Calculated properties

[GGA-PBE] magnesium metagermanate ilmenite: calculated smallest direct gap = 4.480 eV [observed: MgGeO3 (Pbca): optical gap = 5.68 eV (polycrystal, 295 K, diffuse reflectance)]
[rigid-ion Morse (force field)] SnSiO4 (Cmmm, no. 65), -4.5% isotropic strain within the (100) plane: energy relative to the unstrained cell = 59.54 meV/atom, mean in-plane stress, positive in tension = -22.48 GPa